DFT results

Q: What does DFT-r2SCAN give for Hf₆NiGa₂ (P6̄2m) (-0.5% uniaxial strain along [0001]) (remark: doubtful)?
A: The energy relative to the unstrained cell is 0.311 meV/atom.

Task: estimate the DFT (LDA) result for wurtzite ZnTe (P63mc) (remark: without LO-TO splitting).
Answer: highest zone-center phonon 195 cm⁻¹
When ZnTe (F-43m) is measured, the highest zone-centre phonon is 176.8 cm⁻¹ (inelastic neutron scattering at room temperature).

Q: What does DFT-r2SCAN give for CsSiH (P2₁/m)?
A: The volume is 27.0 Å³ per atom.

Q: What does DFT-PBEsol give for V₂MoSe₈ (Cmm2)?
A: The volume is 28.6 Å³ per atom.

Q: What does SevenNet-l3i5 (machine-learned potential) give for Y₃Co₂In₃ (P6̄2m) (remark: without LO-TO splitting)?
A: The highest zone-center phonon is 157 cm⁻¹.

Task: estimate the r²SCAN+D3(BJ) result for InGa₃Te₄ (R3m).
Answer: volume 31.7 Å³ per atom

Q: What does DFT-PBEsol give for InMgTiCl6 (P312)?
A: The theoretical band gap is 0.00 eV.

Q: What does DFT-r2SCAN give for InScGe₂O₇ (C2) (C2 order with 33% unlike pairs)?
A: The volume is 12.8 Å³ per atom.

Q: What does HSE06+D3 give for C₄Cl₆ (C2/m) (at 3 GPa)?
A: The volume is 19.4 Å³ per atom.

Task: estimate the DFT-PBEsol result for GeCu₂O₄ (C2/c) (-1.5% biaxial strain in the (110) plane, other dimensions held) (remark: doubtful: it relaxed to a cell whose proportions differ from the given one's by over 8%).
Answer: magnetic moment 0.00 μB per atom

Q: What does DFT-r2SCAN give for AlAu3O6 (C2/m) (+0.5% uniaxial strain along [010])?
A: The theoretical smallest direct gap is 1.341 eV.

Q: What does MS0 give for V₂Pd₃ (I4/mmm) (remark: doubtful: it includes the strain energy of another functional's geometry)?
A: The formation energy is -0.33 eV per atom.